First-principles data

orthorhombic MgAgSr$_2$ [Amm2, #38] by DFT-PBEsol → average volume per atom 33.8 Å^3/atom
trigonal ZnPbBe$_2$Te$_4$ [P3m1, #156] by SevenNet-0 (machine-learned potential) → average volume per atom 29.0 Å^3/atom
rhombohedral Cu$_2$LaMg [R-3m, #166] by DFT-PBEsol → average volume per atom 20.2 Å^3/atom
orthorhombic AlGaB$_2$N$_4$ [Amm2, #38], (001) biaxial strain, ε = -0.75% by DFT (r2SCAN) → average volume per atom 8.2 Å^3/atom
tetragonal ZnPd$_7$ [I4/mmm, #139] by DFT-PBEsol → average volume per atom 14.4 Å^3/atom
monoclinic NbCuO$_3$ [C2/m, #12], (001) biaxial strain, ε = -2% by DFT-PBEsol → average volume per atom 13.3 Å^3/atom; vs experiment: unstrained NbCuO3 (C2/m): volume 13.54 Å³/atom (diffraction)
monoclinic Hf$_3$TeS$_2$H$_3$Br$_3$ [Cm, #8] by optB88-vdW → average volume per atom 19.4 Å^3/atom
orthorhombic WSnO$_5$ [Amm2, #38] by DFT (LDA) → average volume per atom 13.9 Å^3/atom
monoclinic AlBiPAs [Cc, #9] by rVV10 → average volume per atom 26.4 Å^3/atom
cubic NbYO$_4$ [F-43m, #216] by hybrid DFT (HSE06) → average volume per atom 31.7 Å^3/atom; vs experiment: NbYO4 (C2/c): volume 12.36 Å³/atom (diffraction)
monoclinic Sn$_2$Pb$_3$MgTe$_6$ [C2/m, #12], P = 2 GPa by PET-OMAD-S (machine-learned potential) → average volume per atom 30.0 Å^3/atom
chalcopyrite GaCuTe$_2$ by DFT (r2SCAN) → average volume per atom 27.3 Å^3/atom
orthorhombic PdNb$_2$ [Fmmm, #69], (100) biaxial strain, ε = -1% by DFT (r2SCAN) → average volume per atom 16.7 Å^3/atom
tetragonal ScCs$_2$FrF$_6$ [I4/m, #87] by DFT-PBEsol → average volume per atom 22.0 Å^3/atom
cubic WO$_3$ [Pm-3m, #221], (111) biaxial strain, ε = +2.4% by PBEsol+SOC → average volume per atom 14.0 Å^3/atom; vs experiment: unstrained WO3 (P21/c): volume 13.24 Å³/atom (diffraction)
trigonal SnGe$_2$ [P-3m1, #164], (0001) biaxial strain, ε = -1% by PET-OMat-S (machine-learned potential) → average volume per atom 27.6 Å^3/atom
cubic AlCuNiTa [F-43m, #216] by MACE-MPA-0 (machine-learned potential) → average volume per atom 13.6 Å^3/atom
KIrSe2 [R3m] by DFT (r2SCAN) → average volume per atom 23.1 Å^3/atom
trigonal CSi$_5$ [P3m1, #156] by PET-OMAD-S (machine-learned potential) → average volume per atom 16.5 Å^3/atom
tetragonal SnCd$_2$LaGe [I4mm, #107] by AM05 → average volume per atom 24.2 Å^3/atom
orthorhombic TiSe$_2$ [Pbcn, #60], (001) biaxial strain, ε = -0.8% by DFT-PBEsol → average volume per atom 20.7 Å^3/atom; vs experiment: unstrained TiSe2 (P-3m1): volume 21.60 Å³/atom (diffraction)
trigonal Al$_2$BP$_3$ [P3m1, #156], P = 4.5 GPa by PET-OMat-S (machine-learned potential) → average volume per atom 17.0 Å^3/atom
triclinic Al$_2$CdSeTe$_3$ [P1, #1], uniaxial strain ε = -1.5% along [010] by PET-OMat-S (machine-learned potential) → average volume per atom 31.9 Å^3/atom
monoclinic Sn$_5$GeSi$_3$C [Cm, #8], P = 1 GPa by DFT-PBEsol → average volume per atom 24.3 Å^3/atom